InSnI3 in C2/m / hybrid DFT (HSE06) / theoretical band gap E$_g$: 2.1 eV
Ba2MgInZn2Ga4 in C222 / OFR2 / theoretical band gap E$_g$: 0.0 eV
CGaHf$_2$ in #194 / hybrid DFT (HSE06) / theoretical band gap E$_g$: 0.0 eV
delafossite copper gallium oxide in #166, under uniaxial strain of -0.8% in the [0001] direction / HISS / theoretical band gap E$_g$: 3.4 eV [experiment: unstrained CuGaO2 (R-3m): band gap = 2.55 eV (powder, optical absorption)]